Simulation summary

| compound | case | observed | theory | calculated E_g [eV] |
|---|---|---|---|---|
| trirutile magnesium tantalate | (001) biaxial strain, ε = +3% | MgTa2O6 (P42/mnm): optical gap 4.28 eV (at an unstated temperature, from the absorption edge in transmission, on a single crystal) | RS-DDH | 4.8 |